DFT results

Calculations on orthorhombic yttrium nickelate perovskite with r2SCAN meta-GGA yield a largest atomic moment of 1.32 μB and a lead of parallel spins over the best other order of 11 meV per magnetic atom. When YNiO3 (monoclinic distorted perovskite, insulating state, P21/c) is measured, the ordered moment is 0.7 μB (powder, for Ni). Calculations on the barium titanium nitride Ba4TiN4 (P-1) with HSE06 hybrid DFT yield a calculated band gap of 1.54 eV. With the study of a defect (r²SCAN+rVV10, against HSE06's band edges), we obtain for a Hg-on-In substitution in indium gallium arsenide InGa2As3 (Cc) a defect's formation energy in mid-gap, under the growth that favours it of 0.51 eV and a defect's formation energy in mid-gap on its cheapest site, under the growth that favours it of 0.51 eV. Calculations on magnesium orthovanadate (Cmce) with r2SCAN meta-GGA yield an energy of formation of -2.84 eV/atom. With r2SCAN meta-GGA, we obtain for the (100) facet of ZrBe intermetallic (Pm-3m) a work function of 4.22 eV. Calculations on K2CaWO2(PO4)2 (C2) with r2SCAN meta-GGA yield an energy of formation of -2.63 eV/atom. Calculations on CsSnSe3 (P-1) with HSE06 hybrid DFT yield a calculated band gap of 2.07 eV. Calculations on Ge3TeSe2 (C2/m) with r²SCAN+rVV10 yield a bulk modulus of 29 GPa. Calculations on a Cu-on-Zn substitution in GaZnAsS (R3m) with the study of a defect (r²SCAN, against HSE06's band edges, with one trapped carrier's self-interaction removed) yield a defect's formation energy in mid-gap, under the growth that favours it of -0.21 eV. With HSE06+D3, we obtain for MgSb2Te4 (R-3m) a net moment of 0.00 μB/atom. With r2SCAN meta-GGA, we obtain for the silver zinc gallium oxide AgZn2GaO4 (I-42m) a bulk modulus of 136 GPa. Calculations on LaAu3Al4 intermetallic (P4/mmm) with r2SCAN meta-GGA yield a volume of 19.9 Å³/atom.